{"formula": "3R-copper indium oxide", "xc": "DFT (r2SCAN)", "remark": "without LO-TO splitting", "top optical phonon [cm⁻¹]": 669, "lab value": "highest zone-centre phonon 678 cm⁻¹ (3-layer polytype, powder, Raman)"}
{"formula": "monoclinic InGa₂Al₃P₆", "sg": "Cm", "xc": "SevenNet-l3i5 (machine-learned potential)", "remark": "without LO-TO splitting", "top optical phonon [cm⁻¹]": 408}
{"formula": "TiSn3S7Te", "sg": "R3m", "xc": "PET-MAD-S 1.6 (machine-learned potential)", "remark": "without LO-TO splitting", "top optical phonon [cm⁻¹]": 330}
{"formula": "trigonal TiPI", "sg": "P3m1", "case": "constrained to the ZrPI lattice", "xc": "vdW-DF2", "remark": "without LO-TO splitting", "top optical phonon [cm⁻¹]": 276}
{"formula": "titania(B)", "sg": "C2/m", "xc": "PET-OMat-S (machine-learned potential)", "remark": "without LO-TO splitting", "top optical phonon [cm⁻¹]": 820, "lab value": "TiO2 (C2/m): highest zone-centre phonon 857 cm⁻¹ (nanostructure, Raman spectroscopy)"}
{"formula": "Ge3N4", "sg": "I-43d", "xc": "PET-OMAD-S (machine-learned potential)", "remark": "without LO-TO splitting", "top optical phonon [cm⁻¹]": 832, "lab value": "Ge3N4 (Fd-3m): highest zone-centre phonon 854 cm⁻¹ (polycrystal, Raman)"}
{"formula": "purple plague (AuAl₂)", "xc": "BLYP", "remark": "without LO-TO splitting", "top optical phonon [cm⁻¹]": 223}
{"formula": "trigonal CoZn₅O₆", "sg": "P3m1", "xc": "rigid-ion Morse (force field)", "remark": "without LO-TO splitting", "top optical phonon [cm⁻¹]": 657}
{"formula": "hexagonal TiNiSi", "sg": "P6̄2m", "xc": "PET-OMat-S (machine-learned potential)", "remark": "without LO-TO splitting", "top optical phonon [cm⁻¹]": 420}
{"formula": "tetragonal WMoO₆", "sg": "P4cc", "xc": "MACE-MPA-0 (machine-learned potential)", "remark": "without LO-TO splitting", "top optical phonon [cm⁻¹]": 994}
{"formula": "monoclinic Mg₂ZnO₃", "sg": "C2/m", "xc": "DFT-PBEsol", "remark": "without LO-TO splitting", "top optical phonon [cm⁻¹]": 588}
{"formula": "SrPbHf2O6", "sg": "Pmm2", "xc": "MACE-MPA-0 (machine-learned potential)", "remark": "without LO-TO splitting", "top optical phonon [cm⁻¹]": 773}
{"formula": "cubic KTO", "case": "-1.5% [110] uniaxial strain", "xc": "DFT-PBEsol", "remark": "without LO-TO splitting", "top optical phonon [cm⁻¹]": 557, "lab value": "unstrained KTaO3 (Pm-3m): highest zone-centre phonon 543 cm⁻¹ (powder, 300 K, infrared reflectivity)"}
{"formula": "hexagonal NiPd", "sg": "P6̄m2", "xc": "DFT-PBEsol", "remark": "without LO-TO splitting", "top optical phonon [cm⁻¹]": 262}
{"formula": "hexagonal zinc(II) selenide", "case": "biaxially strained by +1.5% in the (0001) plane, cell otherwise fixed", "xc": "DFT-PBEsol", "remark": "without LO-TO splitting", "top optical phonon [cm⁻¹]": 207, "lab value": "unstrained ZnSe (zinc blende, F-43m): highest zone-centre phonon 205 cm⁻¹ (powder, 300 K, Raman scattering)"}
{"formula": "hexagonal IrRu₂Ni", "sg": "P6̄m2", "xc": "PET-OMat-S (machine-learned potential)", "remark": "without LO-TO splitting", "top optical phonon [cm⁻¹]": 250}
{"formula": "hexagonal TiPBr", "sg": "P6̄m2", "case": "(0001) biaxial strain, ε = +0.75%", "xc": "vdW-DF2", "remark": "without LO-TO splitting", "top optical phonon [cm⁻¹]": 396}
{"formula": "monoclinic Ta₂TiCN₂", "sg": "Pm", "xc": "MACE-MPA-0 (machine-learned potential)", "remark": "without LO-TO splitting", "top optical phonon [cm⁻¹]": 601}
{"formula": "trigonal In₄TeSeS₂", "sg": "P3m1", "xc": "DFT (LDA)", "remark": "without LO-TO splitting", "top optical phonon [cm⁻¹]": 263}
{"formula": "cubic perovskite cesium calcium fluoride", "sg": "Pm3̄m", "case": "+2.25% shear deformation between [110] and [001]", "xc": "DFT-PBEsol", "remark": "without LO-TO splitting", "top optical phonon [cm⁻¹]": 369}
{"formula": "tetragonal WPt₃", "sg": "I4/mmm", "case": "(001) biaxial strain, ε = -1.5%", "xc": "EAM (force field)", "remark": "without LO-TO splitting", "top optical phonon [cm⁻¹]": 154}
{"formula": "Fe3Cu4In", "sg": "Pmmm", "xc": "MACE-MPA-0 (machine-learned potential)", "remark": "without LO-TO splitting", "top optical phonon [cm⁻¹]": 230}
{"formula": "hexagonal KScSiO₄", "sg": "P6₃", "xc": "SevenNet-l3i5 (machine-learned potential)", "remark": "without LO-TO splitting", "top optical phonon [cm⁻¹]": 995}
{"formula": "tetragonal Sr₂LaNbO₆", "sg": "P4/mmm", "xc": "MACE-MPA-0 (machine-learned potential)", "remark": "without LO-TO splitting", "top optical phonon [cm⁻¹]": 741}
{"formula": "Ga", "sg": "Cmce", "case": "+1% uniaxial strain along [010]", "xc": "DFT (LDA)", "remark": "without LO-TO splitting", "top optical phonon [cm⁻¹]": 243, "lab value": "unstrained Ga (Cmce): highest zone-centre phonon 246 cm⁻¹ (Raman scattering)"}
{"formula": "trigonal Mg₂SSe", "sg": "P3m1", "xc": "DFT-PBE", "remark": "without LO-TO splitting", "top optical phonon [cm⁻¹]": 323}
{"formula": "ScTaO4", "sg": "I41/a", "xc": "DFT-PBE", "remark": "without LO-TO splitting", "top optical phonon [cm⁻¹]": 781}
{"formula": "calcite-type indium orthoborate", "sg": "R3̄c", "xc": "DFT-PBEsol", "remark": "without LO-TO splitting", "top optical phonon [cm⁻¹]": 1222}
{"formula": "hexagonal CoP₆Te₂", "sg": "P6̄2m", "xc": "PET-OMat-S (machine-learned potential)", "remark": "doubtful: it relaxed to a cell whose proportions differ from the given one's by over 8%; without LO-TO splitting", "top optical phonon [cm⁻¹]": 376}
{"formula": "Co3HgC", "sg": "Pm-3m", "xc": "MACE-MPA-0 (machine-learned potential)", "remark": "without LO-TO splitting", "top optical phonon [cm⁻¹]": 456}
{"formula": "monoclinic ZrTi₂NiSi₄", "sg": "Pm", "xc": "PET-OMat-S (machine-learned potential)", "remark": "without LO-TO splitting", "top optical phonon [cm⁻¹]": 459}
{"formula": "tetragonal CsPbBr₂Cl", "sg": "P4/mmm", "case": "(110) biaxial strain, ε = -2%", "xc": "DFT (LDA)", "remark": "without LO-TO splitting", "top optical phonon [cm⁻¹]": 187}